MnS in Cmc21 was studied in PET-OMat-S+D3(BJ) (machine-learned potential) (remark: doubtful), where its average volume per atom equals 21.6 Å³ per atom. Measurements on MnS (F-43m) find a volume of 21.95 Å³/atom (diffraction). 3R-CuCrO<sub>2</sub> was studied in PBE, where its average volume per atom equals 11.2 Å³ per atom. In the lab, CuCrO2 (R-3m) shows a volume of 10.91 Å³/atom (diffraction). monoclinic In<sub>4</sub>AlP<sub>4</sub>Sb in No. 8 was studied in PBE, where its average volume per atom equals 26.9 Å³ per atom. Within PBEsol, tetragonal HfZr<sub>4</sub>N<sub>5</sub> in No. 87 (uniaxially strained by -0.5% along [001]) is found to have an average volume per atom of 11.7 Å³ per atom. rocksalt VC in No. 225 (-1.6% (001) biaxial strain) was studied in r2SCAN, where its average volume per atom equals 8.7 Å³ per atom. In experiments on unstrained VC (Fm-3m), the volume is 9.14 Å³/atom (diffraction). orthorhombic Ta<sub>2</sub>O<sub>5</sub> in No. 55 was studied in MACE-MPA-0 (machine-learned potential), where its average volume per atom equals 17.4 Å³ per atom. Experimentally, Ta2O5 (Pmmm) has a volume of 12.73 Å³/atom (diffraction). rhombohedral MgZnSe<sub>2</sub> in No. 160 (uniaxially strained by +1.5% along [11-20]) was studied in PET-OMat-S+D3(BJ) (machine-learned potential), where its average volume per atom equals 24.4 Å³ per atom. Within PBEsol, MnCo4Ni3 in P-4m2 (+0.8% biaxial strain in the (100) plane) is found to have an average volume per atom of 10.6 Å³ per atom. CuPt-ordered In<sub>2</sub>PAs in No. 160 was studied in PBE+D3(BJ), where its average volume per atom equals 27.5 Å³ per atom. double perovskite Ba<sub>2</sub>YNbO<sub>6</sub> (+1% (111) biaxial strain) was studied in PBE, where its average volume per atom equals 15.6 Å³ per atom. As measured, unstrained Ba2YNbO6 (Fm-3m) has a volume of 14.99 Å³/atom (diffraction). Within PBE, orthorhombic NiCoB in No. 69 is found to have an average volume per atom of 8.7 Å³ per atom. Within PBE, monoclinic HfSe<sub>2</sub> in No. 14 (+1% (100) biaxial strain) is found to have an average volume per atom of 24.0 Å³ per atom. Ta2Nb2C3Si in R3m (-0.75% uniaxial strain along [0001]) was studied in MACE-MPA-0 (machine-learned potential), where its average volume per atom equals 12.7 Å³ per atom. orthorhombic TiWO<sub>5</sub> in No. 31 was studied in SevenNet-l3i5 (machine-learned potential), where its average volume per atom equals 13.6 Å³ per atom. tetragonal WMoO<sub>6</sub> in No. 123 was studied in PBEsol, where its average volume per atom equals 13.7 Å³ per atom. Within PET-OMat-S (machine-learned potential), monoclinic Ti<sub>3</sub>PtSi<sub>4</sub> in No. 6 is found to have an average volume per atom of 15.0 Å³ per atom. Within Tersoff (force field), trigonal Ge<sub>5</sub>Si in No. 156 (under 0.5 GPa pressure) is found to have an average volume per atom of 22.0 Å³ per atom. ZB GaAs was studied in PBE, where its average volume per atom equals 24.0 Å³ per atom. In experiments on it, the volume is 22.59 Å³/atom (diffraction). Within r2SCAN, rhombohedral NaAgNb<sub>2</sub>O<sub>6</sub> in No. 146 is found to have an average volume per atom of 12.1 Å³ per atom. Within LDA, orthorhombic Cu<sub>5</sub>NiSn<sub>2</sub> in No. 38 (-2% (010) biaxial strain) is found to have an average volume per atom of 13.0 Å³ per atom. Within PBEsol, In5N2P2As in I-4m2 (+2% biaxial strain in the (001) plane) is found to have an average volume per atom of 21.7 Å³ per atom. Within PBEsol, zinc-blende GaSb in F-43m is found to have an average volume per atom of 28.5 Å³ per atom. Within PET-OMAD-S (machine-learned potential), rhombohedral Cd<sub>3</sub>InScO<sub>6</sub> in No. 160 (under 10 GPa pressure) is found to have an average volume per atom of 13.7 Å³ per atom. HfSSe in P3m1 (+3% biaxial strain in the (0001) plane) was studied in r2SCAN+D3(BJ), where its average volume per atom equals 24.7 Å³ per atom.